Computed values

Calculations on Ni₃Te₄ (R3̄m) (at 5 GPa) with DFT-HSE06 yield a V/N of 19 Å³ per atom.
With r²SCAN+D3(BJ), we obtain for SnSSe (P63mc) (+2% biaxial strain in the (0001) plane) a V/N of 25 Å³ per atom.
Calculations on Ta₂ReS₄Se₂ (P3m1) with r²SCAN+D3(BJ) yield a V/N of 20 Å³ per atom.
With HISS, we obtain for CaSn2S3 (P-3m1) a V/N of 24 Å³ per atom.
With DFT-r2SCAN, we obtain for KIn₂GaI₄ (P2/m) a V/N of 41 Å³ per atom.
Calculations on WS₃ (Pm3̄m) (-0.5% uniaxial strain along [111]) with TM (remark: doubtful: the k-mesh, or the interpolation on it, may be too coarse) yield a V/N of 25 Å³ per atom.
Calculations on CdSr₂MoO₅ (Immm) with DFT-PBEsol yield a V/N of 16 Å³ per atom.
Calculations on CsRb3Pd2H8 (P-4) with DFT (LDA) yield a V/N of 20 Å³ per atom.
With HSE06+D3, we obtain for C₆H₆In₂F₂S₄ (P1̄) (at 1 GPa) a V/N of 15 Å³ per atom.
With DFT (LDA), we obtain for SiSe₂ (P2₁/c) a V/N of 25 Å³ per atom. Experiment gives SiSe2 (Ibam) a volume of 28.28 Å³/atom (diffraction).
Calculations on Pt5Ni2Ge4 (P3m1) with MACE-MPA-0 (machine-learned potential) yield a V/N of 16 Å³ per atom.
Calculations on Ta₄FeIr₃ (I4/mmm) with DFT-r2SCAN yield a V/N of 15 Å³ per atom.
Calculations on CuCN (P6mm) (-1.2% biaxial strain in the (11-20) plane) with DFT-PBEsol yield a V/N of 15 Å³ per atom.
With GFN1-xTB (tight binding), we obtain for B₆As₅Sb (Pm) a V/N of 14 Å³ per atom.
Calculations on Li₅PO (P4/mmm) with DFT-r2SCAN yield a V/N of 11 Å³ per atom.
Calculations on C₂₆H₁₆O₂ (P2₁/c) with rVV10 (remark: doubtful: the cell isn't fully relaxed) yield a V/N of 10 Å³ per atom. Measurements on C26H16O2 (P21/c) find a volume of 10.26 Å³/atom (296 K, diffraction).
Calculations on TaNbN (Cm) (+1.5% biaxial strain in the (001) plane) with DFT-r2SCAN yield a V/N of 14 Å³ per atom.
Calculations on Pb₂ScBiO₆ (Fm3̄m) with DFT-HSE06 yield a V/N of 14 Å³ per atom.
With PET-MAD-S 1.6 (machine-learned potential), we obtain for Ti₂Rh₃ (Immm) a V/N of 15 Å³ per atom.
Calculations on wurtzite MgTe with HSE06+D3 yield a V/N of 33 Å³ per atom. Experiment gives it a volume of 33.00 Å³/atom (diffraction).
Calculations on In₂Te (Fmm2) with CHGNet 0.3.0 (machine-learned potential) (remark: doubtful: it relaxed to a cell whose proportions differ from the given one's by over 8%) yield a V/N of 34 Å³ per atom.
Calculations on Ga3In4As4Sb3 (R3m) (+1% biaxial strain in the (0001) plane) with SOGGA11 yield a V/N of 29 Å³ per atom.
Calculations on EuCuAs (P6̄2m) with SevenNet-0 (machine-learned potential) yield a V/N of 20 Å³ per atom.
With HSE06+D3(BJ), we obtain for ZrSe₂ (P6₃mc) a V/N of 24 Å³ per atom.